Calculated properties

At the GGA-PBEsol level, Al4AsP3 (space group #215) shows a harmonic mean of the directional hole effective masses of 0.324 m0, a G_VRH of 44.17 GPa, a Young's modulus E in the Hill approximation of 112.6 GPa, a frequency of the highest optical mode at Γ in the computed cell of 423.1 cm^-1, a mixing enthalpy with respect to F-43m AlP and F-43m AlAs of 5.261 meV atom⁻¹ and a VRH Poisson's ratio of 0.274.

According to MACE-MPA-0 (machine-learned potential), a neutral O vacancy (next to 1 Cd, 1 Ga and 2 In) in CdInGaO4 (space group Imma) (28-atom cell, from the pure elements) has a formation enthalpy of 3.92 eV.

At the GGA-PBEsol level, the (0001) surface of TaGeSi (space group P3212) (6.6 Å film) shows a mean NN distance of 2.619 Å, a separation of the film's two opposite outermost atomic planes of 4.767 Å and a min. internuclear distance of 2.535 Å.

According to vdW-DF-C09, the (100) surface of Ti5ZrN6 (space group #12) (19.2 Å thick film) has a work function of 3.01 eV.

According to DFT-LDA, the (110) surface of chalcopyrite AgInSe2 (space group I-42d) (10.9 Å film) has a valence band maximum below the vacuum level of 5.75 eV.

According to HSE06@PBE, the (110) surface of InSr2PO6 (space group #225) (10.9 Å thick film) has a calculated smallest direct gap of 1.823 eV.

At the HSE level, a sheet of C (space group R-3m) (3 layers) (remark: doubtful) shows a work function of 4.34 eV. When C (graphene monolayer, P63/mmc) is measured, the work function is 4.4 eV (monolayer, UPS).

At the GGA-PBE level, neutral V_S (next to 1 Bi and 2 Sb) in a sheet of BiSb3S3Te3 (calculated in a cell of 20 atoms) (remark: doubtful) shows a CBM depth below vacuum of 4.07 eV.

According to GGA-PBE, TaP (space group #187) (-1.2% biaxial strain in the (0001) plane) has a lattice parameter along the a axis of 3.281 Å and a unit cell dimension c of 3.367 Å.

At the GGA-PBEsol level, the (001) surface of ZnMg2O3 (space group #71) (4.5 Å thick film) shows a valence band maximum below the vacuum level of 3.95 eV.

At the GGA-PBE level, Fe substituting for Mg in MgZnSe2 (space group P-4m2) (1 in 8) shows a M_tot per cell of 4 Bohr magnetons and a largest local spin magnetic moment μ_spin of 3.171 Bohr magnetons.

According to PET-OMAD-S+D3(BJ) (machine-learned potential), a nanosheet of SnHfS2Se2 (space group #10) (layer count 3) has a cleavage energy of 0.61 J/m2.

At the GGA-PBE level, a neutral N vacancy (next to 3 In and 3 Y) in YIn2N3 (space group P-3m1) (24-atom cell) (remark: doubtful: the moment doesn't fit the electron count, so bands are partly filled on this k-mesh) shows a M_tot per cell of 0.624 Bohr magnetons and a largest local spin magnetic moment μ_spin of 0.033 Bohr magnetons.

At the r²SCAN level, a (0001) thin film of Li (~10 Å thick, outermost Li replaced by Ag) shows a work function of 3.88 eV.

At the optB86b-vdW level, GaInNAs (space group #156) shows a near-Fermi-level density of states (DOS, window half-width ≈ 0.2 eV) of 0.110 states/eV per atom.

According to GGA-PBEsol, SnPbLa6 (space group #123) (remark: doubtful: it includes the strain energy of another functional's geometry) has a formation energy from the elements of -0.46 eV atom⁻¹.

At the HSE level, Ge2HfSi3N8 (space group #6) shows a calculated VBM–CBM gap of 3.89 eV.

At the GGA-PBE level, the (001) surface of Na (space group #223) (7.5 Å thick film) shows a work function of 2.57 eV. Experimentally, Na (phase not stated) has a work function of 2.75 eV (polycrystal or average over low-index faces).

At the DFT-LDA level, a neutral Se vacancy (site 3 of 3) in In4Se3S (space group P3m1) (32-atom cell) shows a calculated largest eigenvalue gap in the neighborhood of the Fermi level of 0.391 eV and a calculated highest occupied to lowest unoccupied eigenvalue gap of 0.391 eV.

At the r²SCAN+rVV10 level, Cr_W in hexagonal WS2 (on 1 of 8 sublattice sites) (remark: doubtful) shows a substitutional energy of 0.90 eV.

According to GGA-PBEsol, a nanosheet of Ge4H has a lattice parameter along the a axis of 4.015 Å and a geometric thickness (center to center of the outermost atoms) of 13.71 Å.

According to BLYP, the (001) surface of θ-Al2O3 (space group C2/m) (5.5 Å film) has a valence band maximum below the vacuum level of 6.39 eV.

According to r²SCAN, the (10-10) surface of InN (9.2 Å thick film) has a CBM depth below vacuum of 4.74 eV. In the lab, InN (P63mc) shows an electron affinity of 5.8 eV.

According to r²SCAN, BeCdZnSe3 (space group P3m1) has a calculated VBM–CBM gap of 1.64 eV.

At the GGA-PBEsol level, Ni4CdZnO8 (space group #216) (remark: doubtful: the cell and its end members may not have kept one structure) shows a mixing enthalpy with respect to Fd-3m ZnNi2O4 and Fd-3m CdNi2O4 of 12.91 meV atom⁻¹.

At the GGA-PBEsol level, the (11-20) surface of AuGaAl (space group R-3m) (8.5 Å film) shows a specific surface energy of 1.12 J/m2.

At the GGA-PBEsol level, the (11-20) surface of Ga2PSb (space group #156) (8.1 Å thick film) shows a specific surface energy of 0.45 J/m2.

At the GGA-PBEsol level, a nanosheet of PbBr2 (space group #186) (1 layer thick) shows a calculated VBM–CBM gap of 2.76 eV. Measurements on bulk PbBr2 (Pnma) find a band gap of 4.23 eV (from exciton spectrum).

According to r²SCAN, the (110) surface of ZnPtY2 (space group #123) (12.6 Å thick film) has a near-Fermi-level density of states (DOS, window half-width ≈ 0.2 eV) of 0.622 states/eV per atom.

According to GGA-PBEsol, the (11-20) surface of NbTaC2 (space group #166) (4.7 Å thick film) has a near-Fermi-level density of states (DOS, window half-width ≈ 0.2 eV) of 0.580 states/eV per atom.

At the GGA-PBE level, the (101) surface of Zr2Fe (space group I4/mcm) (10.4 Å film) (remark: doubtful: it includes the strain energy of another functional's geometry) shows a specific surface energy of 1.81 J/m2.

At the r²SCAN level, NiNaKF6 (space group #216) shows a formation energy from the elements of -2.40 eV atom⁻¹.